Al2AsBi in I-42d, (110) surface, 4.3 Å film; HSE12+SOC; electron affinity 3.28 eV
Cd₂SSe(110) surface in I4₁/amd, 3.9 Å slab; HSE (remark: doubtful: this k-mesh is coarse for a metal); electron affinity 4.00 eV
ZrSe₂ (zirconium diselenide) in P6̄m2, sheet, 3-layer; rev-vdW-DF2 (remark: doubtful); electron affinity 5.75 eV; vs measured: ZrSe2 (P-3m1): electron affinity = 5.02 eV ((001) face, photoemission threshold minus known band gap)
BSe (boron monoselenide) in R3m, sheet, 4-layer; HISS; electron affinity 2.72 eV